Compound	Space group	Case	Functional	Remark	Result	lab value
Mn2B	I4/mcm	+1% biaxial strain in the (100) plane	GGA-PBEsol	-	density of electronic states g(E) within roughly 0.2 eV on either side of the Fermi level 0.839 states/eV per atom; strain energy per atom 3.146 meV/atom; ⟨σ$_{∥}$⟩ (tension positive) 5.763 GPa	-
InK<sub>2</sub>RbCl<sub>4</sub>	P2/m	-	PET-OMAD-S (machine-learned potential)	without LO-TO splitting	ω$_{max}$(Γ) 148 cm-1	-
Ba2AuSb	P4/mmm	-	LDA	-	cell volume per atom 32.5 Å^3/atom	-
AlTaO$_{4}$	P2/c, No. 13	-	PET-OMAD-S (machine-learned potential)	-	cell volume per atom 10.1 Å^3/atom	AlTaO4 (C2/m): volume 11.73 Å³/atom (diffraction)
VPt	Pm$\bar{3}$m, No. 221	-	GGA-PBEsol	-	density of electronic states g(E) within roughly 0.2 eV on either side of the Fermi level 1.738 states/eV per atom; maximum site-projected spin moment 1.587 μB	-
In$_{5}$N$_{4}$P	R3m, No. 160	-0.75% [0001] uniaxial strain	HSE06	-	cell volume per atom 17.1 Å^3/atom	-
Ce$_{3}$Ni$_{2}$O$_{6}$	I4/mmm, No. 139	-	r2SCAN-L	doubtful	total magnetic moment per atom 0.34 μB/atom	-
ZrNi$_{2}$P$_{2}$	I4/mmm, No. 139	(100) biaxial strain, ε = +1%	HSE06	without LO-TO splitting	ω$_{max}$(Γ) 470 cm-1	-
Be2Zn3S4Se	I-4m2	+3.6% shear strain between [100] and [001]	r2SCAN+D3(BJ)-ATM	-	calculated minimum direct energy gap 3.276 eV	-
Sn3S2Se4	P-3m1	+3% biaxial strain in the (0001) plane	r2SCAN+D3(BJ)	-	calculated E$_{g}$ 0.88 eV	-
PdSb$_{2}$	Fm$\bar{3}$m, No. 225	-	optB88-vdW	-	density of electronic states g(E) within roughly 0.2 eV on either side of the Fermi level 0.338 states/eV per atom; mean Fermi velocity ⟨v$_{F}$⟩ 7.020 10⁵ m/s	-
Ca$_{2}$Sn$_{4}$Se$_{5}$S	Cmmm, No. 65	-	HISS	-	cell volume per atom 26.5 Å^3/atom	-
LaAlGe	I41md	-	vdW-DF2	-	density of electronic states g(E) within roughly 0.2 eV on either side of the Fermi level 0.199 states/eV per atom	-
Ti$_{6}$AgGe	P$\bar{6}$m2, No. 187	-	PBEsol+DMFT	-	calculated E$_{g}$ 0.00 eV	-
BaO$_{3}$	Aea2, No. 41	-	optB88-vdW	-	softest optical mode frequency at q = 0 (negative if unstable) 47.38 cm-1	-
TiAg	P4/mmm, No. 123	-	GGA-PBEsol	-	density of electronic states g(E) within roughly 0.2 eV on either side of the Fermi level 1.238 states/eV per atom; mean Fermi velocity ⟨v$_{F}$⟩ 3.725 10⁵ m/s	-
Sn$_{3}$Te$_{2}$I$_{2}$	C2/m, No. 12	-	LDA	-	formation enthalpy -0.47 eV/atom	-
W$_{2}$ZrMoS$_{8}$	P3m1, No. 156	lattice parameters set to W$_{2}$TiMoS$_{8}$ values	r2SCAN+rVV10	-	avg. NN distance r$_{NN}$ 2.432 angstrom; average nearest-neighbor distance at the 6-coordinate Zr site 2.492 angstrom	-
Cd$_{3}$MgS$_{2}$Te$_{2}$	P3m1, No. 156	pressurized to 6 GPa	LAK	-	calculated E$_{g}$ 0.85 eV	-
TiW$_{6}$	R$\bar{3}$m, No. 166	-	r²SCAN	-	phonon-induced electrical resistivity parallel to the basal plane at 300 K 5.223 μΩ·cm; phonon contribution to the c-axis resistivity at 300 K 6.708 μΩ·cm; electron-phonon interaction constant lambda 0.170; mean free path of electrons at 300 K 21.80 nm	-
PtNi	R$\bar{3}$m, No. 166	+1% biaxial (11$\bar{2}$0) strain at constant perpendicular cell length	GGA-PBEsol	-	calculated E$_{g}$ 0.00 eV	unstrained Pt0.5Ni0.5 (alloy, disordered fcc, Fm-3m): band gap 0 eV (a metal, no gap)
rock-salt InAs	-	-4.5% [110] uniaxial strain	GFN1-xTB (tight binding)	-	strain energy per atom -2.299 meV/atom; uniaxial stress (tension positive) 0.652 GPa	-
InAuNiSn	P3m1, No. 156	(11$\bar{2}$0) biaxial strain, ε = +1.5%	GGA-PBEsol	-	bulk resistivity at room temperature 9.2 μΩ·cm	-
V$_{2}$GaC	R3m, No. 160	-	OFR2	-	formation enthalpy -0.59 eV/atom	-
HfNb$_{4}$	R$\bar{3}$m, No. 166	-	PET-OMAD-S (machine-learned potential)	-	Hill-averaged shear modulus G$_{H}$ 16.61 GPa; Hill-averaged Young's modulus 47.81 GPa; elastic constant C$_{11}$ 151.9 GPa; elastic constant C$_{12}$ 124.9 GPa; elastic constant C$_{13}$ 120.0 GPa; elastic constant C$_{33}$ 154.4 GPa	-
PdAu2Zn2	R-3m	at 4.5 GPa	HSE06	-	density of electronic states g(E) within roughly 0.2 eV on either side of the Fermi level 0.186 states/eV per atom	-
scheelite-type CaMoO$_{4}$	I4$_{1}$/a, No. 88	+3% [110] uniaxial strain	r²SCAN	-	strain energy per atom 3.710 meV/atom; uniaxial stress (tension positive) 2.955 GPa	-
LuGaAl$_{2}$S$_{6}$	R3m, No. 160	-	r²SCAN	-	softest optical mode frequency at q = 0 (negative if unstable) 20.54 cm-1; relative permittivity ε$_{r}$ (electronic contribution, averaged over directions) 5.278; directionally averaged long-wavelength refractive index 2.297	-
MnZnGe	P4/nmm, No. 129	-	HSE06	not the ground state	formation enthalpy -0.03 eV/atom	-
Zr2Zn2AlIn3	Fmmm	-	r²SCAN	-	calculated density 7.404 g/cm^3; avg. NN distance r$_{NN}$ 2.992 angstrom; unit-cell parameter a 8.459 angstrom; b lattice parameter 8.464 angstrom; c-axis length 8.579 angstrom; average distance from Al to its 12 nearest neighbors 3.005 angstrom	-
CdCN$_{2}$	R$\bar{3}$m, No. 166	-	GGA-PBEsol	-	density of electronic states g(E) within roughly 0.2 eV on either side of the Fermi level 0.224 states/eV per atom; mean Fermi velocity ⟨v$_{F}$⟩ 3.858 10⁵ m/s	-
YAgPb$_{2}$S$_{4}$	P2/m, No. 10	-	LDA	doubtful	electron effective mass 0.44 mₑ	-